Simulation summary

mBEEF predicts that monoclinic Fe1 N4 Ru1 (P2/m, #10) (1 + 1 superlattice) has a volume of 8.3 Å³ per atom.
SG4 gives monoclinic In3 Ni4 Sn3 (P2/m, #10) (1 + 1 superlattice) a volume of 17.6 Å³ per atom.
HISS predicts that cubic Ag4 Fe1 Hf1 (F-43m, #216) has a volume of 18.4 Å³ per atom.
r2SCAN+D3(BJ) gives Zr2Ti2Ag (Cmme) (2 + 2 superlattice) a volume of 19.2 Å³ per atom.
r²SCAN predicts that tetragonal La1 N1 Ni1 Sn1 (P4/nmm, #129) has a volume of 18.2 Å³ per atom.
PBEsol predicts that monoclinic Cr1 Na2 Se4 Ti1 (P2/m, #10) has a volume of 20.5 Å³ per atom.
EAM (force field) predicts that orthorhombic Au4 Pd1 (Immm, #71) has a volume of 16.5 Å³ per atom.
MACE-MPA-0 (machine-learned potential) predicts that Rh3Ni (Pm-3m) has a volume of 13.6 Å³ per atom.
PBEsol predicts that trigonal Ba1 Bi1 H1 Zn1 (P3m1, #156) has a volume of 23.6 Å³ per atom.
PBEsol gives tetragonal Ge1 Ni2 Si1 Ti1 (P4/mmm, #123) (2 + 2 superlattice) a volume of 13.1 Å³ per atom.
WC predicts that hexagonal Ag1 Ba2 Cu1 Sb2 (P-6m2, #187) (1 + 1 superlattice) has a volume of 29.5 Å³ per atom.
rev-vdW-DF2 predicts that rhombohedral Al1 Ga1 In2 Se6 (R3m, #160) (2 + 2 superlattice) has a volume of 25.9 Å³ per atom.
r²SCAN gives rhombohedral Cd3 Mg1 Se4 (R3m, #160) a volume of 28.2 Å³ per atom.
Experiment gives ZnSe (F-43m) a volume of 22.55 Å³/atom (diffraction). r²SCAN predicts that B1 ZnSe has a volume of 18.8 Å³ per atom.
r²SCAN gives LaRh2Si2O (I4/mmm) a volume of 16.0 Å³ per atom.
PBEsol predicts that Ba2CuAs (Fm-3m) has a volume of 29.5 Å³ per atom.
MACE-MPA-0 (machine-learned potential) predicts that Nb5RuSiGe (P-4m2) (2 + 2 superlattice) has a volume of 16.3 Å³ per atom.
revTPSS gives orthorhombic Ca1 Cs1 Mg1 Rb1 Sb2 (Pmm2, #25) (1 + 1 superlattice) a volume of 39.0 Å³ per atom.
SevenNet-0 (machine-learned potential) predicts that hexagonal Cr1 Ti10 V1 (P-62m, #189) (2 + 2 superlattice) has a volume of 16.6 Å³ per atom.
SevenNet-l3i5 (machine-learned potential) gives tetragonal Co4 Cu1 Mn1 Sn2 (P4/mmm, #123) (1 + 1 superlattice) a volume of 13.3 Å³ per atom.
PBEsol predicts that tetragonal Ti1 V3 (P4/nmm, #129) has a volume of 13.9 Å³ per atom.
When Nb3Ge (Pm-3n) is measured, the volume is 17.25 Å³/atom (diffraction). HSE06 gives A15 Nb3Ge (Pm-3n, #223) a volume of 16.9 Å³ per atom.
GFN1-xTB (tight binding) gives hexagonal Al2 As1 P1 (P-6m2, #187) (3 + 3 superlattice) a volume of 17.0 Å³ per atom.
PBEsol predicts that orthorhombic Hf3 N1 Sn1 (Cmcm, #63) has a volume of 17.2 Å³ per atom.